Calculated properties

Compound  Symmetry  System  experiment  Functional  Calculated band gap [eV]
hexagonal gallium phosphide  -  -  GaP (P63mc): band gap = 2.19 eV (nanostructure, film, 10 K, photoluminescence excitation)  RPBE+D3  1.40
K$_2$AgAlCl$_6$  Fm-3m  +1.6% (001) biaxial strain  -  HSE06 hybrid DFT  3.59
Ga$_4$P$_3$N  P-43m  -  -  DFT (PBE)  0.00
Ni$_3$Ag$_2$CuSn$_2$  Pmm2  +3% (001) biaxial strain  -  DFT-LDA  0.00
BiVN$_2$F$_2$  Cmmm  +4.5% [001]/[100] shear strain  -  revTPSS  0.00
Li$_2$LuCl$_5$  I4/m  -2.25% uniaxial deformation along [110], cell otherwise fixed  -  HSE06@PBE  6.29
Hg$_2$STe  P4/mmm  -  -  DFT-LDA  0.00
Sc$_3$AlN$_4$  Cmmm  -  -  GW (G0W0 from PBE)  1.08
Mo$_2$Se$_3$Te  P3m1  uniaxial strain ε = -1% along [11-20]  Mo2Se3Te (alloy, P63/mmc): optical gap = 1.42 eV (1 layer, photoluminescence peak)  DFT-LDA  0.56
Cl2 H1 Na1 Zn1  Pmmm  10 GPa  -  DFT (PBEsol)  2.01
In$_3$PSb$_2$  P3m1  -  -  PBEsol+D3(BJ)  0.00
PtAgCuAl  Pmmm  +2% (001) biaxial strain, out-of-plane dimension fixed  -  PBE+SOC  0.00